First-principles data

When the magnesium indium tin oxide MgIn2SnO6 in P-3m1 is calculated with rVV10 (remark: without LO-TO splitting), the highest zone-center phonon frequency is 635 cm-1. We ran DFT-LDA on CaGeTe2 in R-3m (remark: without LO-TO splitting) and found that its highest zone-center phonon frequency is 205 cm-1. When the cesium cadmium thallium chloride CsCdTlCl6 in P312 (+1.5% biaxial strain in the (0001) plane) is calculated with DFT (PBEsol) (remark: without LO-TO splitting), the highest zone-center phonon frequency is 240 cm-1. We ran DFT (PBEsol) on CoIn in Pm-3m (remark: without LO-TO splitting) and found that its highest zone-center phonon frequency is 209 cm-1. We ran DFT (PBEsol) on the cesium rubidium zinc phosphide CsRbZn2P2 in P-3m1 (remark: without LO-TO splitting) and found that its highest zone-center phonon frequency is 319 cm-1. When Ba4GeP in P4/mmm (+3.6% shear strain between [110] and [001]) is calculated with HSE06 hybrid DFT (remark: without LO-TO splitting), the highest zone-center phonon frequency is 186 cm-1. We ran HSE06 hybrid DFT on the sodium thorium arsenide Na2ThAs2 in P-3m1 (+1.2% biaxial strain in the (11-20) plane) (remark: without LO-TO splitting) and found that its highest zone-center phonon frequency is 194 cm-1. When the gallium scandium indium nitride GaSc2In3N6 in P3m1 is calculated with r2SCAN meta-GGA (remark: without LO-TO splitting), the highest zone-center phonon frequency is 641 cm-1. When the Mo-Zn compound MoZn4 in Im-3m is calculated with HSE06 hybrid DFT (remark: doubtful; without LO-TO splitting), the highest zone-center phonon frequency is 255 cm-1. When the Hf-Ta-Pt compound Hf2Ta3Pt in R-3m is calculated with HSE06 hybrid DFT (remark: without LO-TO splitting), the highest zone-center phonon frequency is 242 cm-1. We ran rVV10 on Ti2Sn3S7Se3 in P3m1 (+1.5% uniaxial strain along [11-20]) (remark: without LO-TO splitting) and found that its highest zone-center phonon frequency is 338 cm-1. When the Pd-Ga compound PdGa in Pnma (on the lattice of PdSn) is calculated with PET-MAD-S 1.6 (machine-learned potential) (remark: without LO-TO splitting), the highest zone-center phonon frequency is 144 cm-1. We ran r2SCAN meta-GGA on the strontium zinc cadmium oxide Sr2Zn3CdO6 in C2 (remark: without LO-TO splitting) and found that its highest zone-center phonon frequency is 623 cm-1. Measurements on CdO (Fm-3m) find a highest zone-centre phonon of 262 cm⁻¹ (rocksalt, infrared measurements). When CdO in Fm-3m is calculated with PET-OMAD-S (machine-learned potential) (remark: without LO-TO splitting), the highest zone-center phonon frequency is 263 cm-1. We ran r2SCAN meta-GGA on Sn2Mg2S3Se in Pmm2 (remark: without LO-TO splitting) and found that its highest zone-center phonon frequency is 338 cm-1. When MgSrF2 in R-3m is calculated with DFT-LDA (remark: without LO-TO splitting), the highest zone-center phonon frequency is 324 cm-1. When Sb2S3 (antimony trisulfide) in P2_1/c (+1.6% biaxial strain in the (010) plane, other dimensions held) is calculated with r2SCAN+D3(BJ) (remark: without LO-TO splitting), the highest zone-center phonon frequency is 351 cm-1. When the zirconium manganese oxide ZrMn2O6 in P-31m (at 10 GPa) is calculated with DFT (PBEsol) (remark: not the ground state; without LO-TO splitting), the highest zone-center phonon frequency is 797 cm-1. We ran DFT (PBEsol) on the magnesium zinc oxide MgZn5O6 in P-3m1 (+0.5% uniaxial strain along [0001]) (remark: without LO-TO splitting) and found that its highest zone-center phonon frequency is 591 cm-1. We ran DFT (PBEsol) on CdZn4Se3Te2 in Imm2 (remark: without LO-TO splitting) and found that its highest zone-center phonon frequency is 218 cm-1. When the yttrium rhodium silicide YRhSi in P4/nmm is calculated with SevenNet-0 (machine-learned potential) (remark: without LO-TO splitting), the highest zone-center phonon frequency is 305 cm-1. When InAl3AsSb3 in R3m is calculated with DFT-LDA (remark: without LO-TO splitting), the highest zone-center phonon frequency is 360 cm-1. We ran Stillinger-Weber (force field) on the cadmium zinc selenide CdZn4Se5 in R3m (-1.5% biaxial strain in the (0001) plane) (remark: without LO-TO splitting) and found that its highest zone-center phonon frequency is 336 cm-1. We ran r2SCAN meta-GGA on the calcium chromium manganese phosphide CaCrMnP2 in I-4m2 (+3% biaxial strain in the (100) plane) (remark: doubtful; without LO-TO splitting) and found that its highest zone-center phonon frequency is 375 cm-1. We ran DFT (PBEsol) on the sodium thallium sulfide NaTlS2 in R-3m (remark: without LO-TO splitting) and found that its highest zone-center phonon frequency is 258 cm-1. Experiment gives unstrained MgO (rocksalt, Fm-3m) a highest zone-centre phonon of 401 cm⁻¹ (powder, IR absorption). When B1 magnesium oxide (+3% shear strain between [001] and [110]) is calculated with DFT (PBEsol) (remark: without LO-TO splitting), the highest zone-center phonon frequency is 389 cm-1. We ran DFT (PBEsol) on Li4Cl3Br in Pm-3m (+1.2% biaxial strain in the (001) plane) (remark: without LO-TO splitting) and found that its highest zone-center phonon frequency is 320 cm-1. When Sc3YO6 in R-3 is calculated with r2SCAN+D3(BJ) (remark: without LO-TO splitting), the highest zone-center phonon frequency is 683 cm-1. We ran PET-OMat-S (machine-learned potential) on the iron gallium silicide FeGa2Si in P6_3/mmc (on the lattice of FeAl2Si) (remark: without LO-TO splitting) and found that its highest zone-center phonon frequency is 371 cm-1. When B2AsN in P-4m2 (+0.5% biaxial strain in the (001) plane) is calculated with rev-vdW-DF2 (remark: without LO-TO splitting), the highest zone-center phonon frequency is 832 cm-1. We ran r2SCAN meta-GGA on the barium titanium tungsten oxide BaTiWO6 in P312 (remark: without LO-TO splitting) and found that its highest zone-center phonon frequency is 806 cm-1. When LaGaF6 in R-3 is calculated with r2SCAN meta-GGA (remark: doubtful; without LO-TO splitting), the highest zone-center phonon frequency is 626 cm-1.